Simulation summary

[r2SCAN+rVV10] Li2GeTeO6 (space group R3): mean atomic volume = 10.2 Å³ per atom
[DFT (r2SCAN)] FeTiN2 (space group I41/amd): bulk elastic modulus = 254 GPa
[r2SCAN+rVV10] rubidium calcium indium iodide RbCa2InI6 (space group P21/m, #11): crystal density = 4.36 g cm⁻³, formation energy with respect to competing phases = 12 meV/atom, E_coh = 3.22 eV per atom
[DFT (r2SCAN)] LiScHfS3 (space group P3m1): shear elastic modulus = 49 GPa, E-modulus = 121 GPa
[DFT (r2SCAN)] thallium manganese selenide Tl2MnSe4 (space group I-4c2, #120): formation energy = -0.38 eV per atom
[DFT (r2SCAN)] Gd3CuO6 (space group C2/m): crystal density = 7.36 g cm⁻³, formation energy with respect to competing phases = 54 meV/atom, E_coh = 6.23 eV per atom
[DFT (PBE)] Ni(OH)Cl (space group R3m, #160): total magnetic moment per atom = 0.00 μ_B/atom
[evGW0 from PBE] zinc-blende ZnSe (space group F-43m): lowest direct quasiparticle bandgap at the evGW₀ level = 2.70 eV [experimental value: band gap 2.67 eV (cubic, 300 K)]
[r2SCAN+rVV10] rubidium sodium cadmium selenide RbNaCdSe2 (space group I-4m2, #119): total magnetic moment per atom = 0.00 μ_B/atom
[hybrid DFT (HSE06)] HBr2 (space group P-1, #2): computed smallest direct band-gap energy E_g,dir = 3.43 eV
[hybrid DFT (HSE06)] Li3Y2AsP2 (space group R-3m): computed smallest direct band-gap energy E_g,dir = 1.42 eV
[DFT (PBE)] Ta-Os-Rh compound Ta2OsRh (space group P4/mmm, #123): formation energy = -0.34 eV per atom
[r2SCAN+D3] (S2OF2)(CF4) (space group P1, #1): crystal density = 2.20 g cm⁻³
[r2SCAN+rVV10] Tl2SiAs2 (space group C2/c, #15): crystal density = 7.53 g cm⁻³, E_coh = 3.16 eV per atom, density of states at the Fermi energy = 0.101 per eV per atom
[DFT (r2SCAN)] magnesium silver antimonide (MgAgSb) (space group C2/m, #12): mean atomic volume = 22.7 Å³ per atom [experimental value: MgAgSb (I-4c2): volume 22.27 Å³/atom (diffraction)]
[r2SCAN+rVV10] potassium barium gadolinium oxide KBa2GdO4 (space group P-421c, #114): mean atomic volume = 20.9 Å³ per atom